Simulation summary

Calculations on Br6MgMn (P312) with WC yield a mean electron effective mass of 1.26 electron masses.
With r2SCAN, we obtain for Cu4Pt3 (R3m) (under biaxial strain of +2% in the (0001) plane) a strain normal to the (0001) plane of -1.839 %.
Calculations on PtTeSe (P-3m1) with rev-vdW-DF2 yield a density of 9.769 g/cm³, a mean distance to the nearest neighbour of 2.629 Å, a lattice constant a of 3.936 Å, a lattice constant c of 20.36 Å and a mean distance from the Pt site to its 6 nearest neighbours of 2.634 Å.
Calculations on AgCuIr4 (Amm2) with r2SCAN yield a lattice constant a of 4.488 Å, a lattice constant b of 8.044 Å, a lattice constant c of 4.754 Å, a density of 18.19 g/cm³, a mean distance to the nearest neighbour of 2.622 Å and a shortest distance from Ag to its first shell of neighbours of 2.684 Å.
With PBEsol, we obtain for CdHg3Zn4S8 (P3m1) an elastic constant C13 of 48.00 GPa, an elastic constant C33 of 124.5 GPa, an elastic constant C44 of 19.93 GPa, a Poisson's ratio (Hill average) of 0.348, a longitudinal speed of sound in a polycrystal of 4.092 km/s and a transverse speed of sound in a polycrystal of 1.973 km/s.
With SevenNet-l3i5 (machine-learned potential), we obtain for Ca2GdIn9 (I4/mmm) a volume of 26 Å³ per atom.
Calculations on AuGeInS2Se2 (C2) (under uniaxial strain of +0.8% in the [100] direction) with PET-OMat-S (machine-learned potential) yield an energy relative to the unstrained cell of 0.384 meV/atom and a uniaxial stress, positive in tension of 0.564 GPa.
Calculations on baddeleyite-type NOTa with HSE06 yield a volume of 11 Å³ per atom. As measured, it has a volume of 10.66 Å³/atom (diffraction).
Calculations on Br6CsOs (R-3m) (at a pressure of 1 GPa) with N12-SX yield a net magnetic moment of 0.4 μB per atom.
Calculations on BC3V6 (R3) with r2SCAN yield a formation energy of -0.5 eV per atom.
Calculations on beta-cristobalite silica (I-42d) (under biaxial strain of +1.2% in the (100) plane) with r2SCAN (remark: doubtful: two programs disagree under PBEsol) yield a hole mass (harmonic mean over directions) of 2.831 m_e.
Calculations on C4HfTi5 (P3m1) with LDA yield a computed band gap of 0.0 eV.